Computed values

Task: estimate the rev-vdW-DF2 result for GeSb$_2$SeTe$_3$ (Cm) ((010) in-plane biaxial strain of -1%).
Answer: lattice parameter a 27.01 Å, cell parameter along the b axis 4.241 Å, c lattice constant 7.223 Å, D$_{calc}$ 6.266 g/cm3, mean nearest-neighbour distance 2.898 Å and shortest bond length from Te to its first coordination sphere 2.850 Å

Q: What does PBE give for CrFe$_3$O$_6$ (R3) ((0001) in-plane biaxial strain of +1%)?
A: The ε$_⊥$ (normal to the (0001) plane) is -0.903 %.

Q: What does PBEsol give for ordered Hf$_{0.5}$Zr$_{0.25}$Ti$_{0.25}$Si (Pm) (under +2.25% shear between [010] and [001])?
A: The electronic density of states near the Fermi level (within about 0.2 eV) is 0.263 states/eV per atom, the total energy per atom referenced to zero strain is 4.018 meV/atom and the shear stress τ is 3.496 GPa.

Task: estimate the LDA result for molybdenum phosphide (P$\bar{6}$m2).
Answer: V/N 13.9 Å³ per atom
In the lab, MoP (P-6m2) shows a volume of 14.35 Å³/atom (diffraction).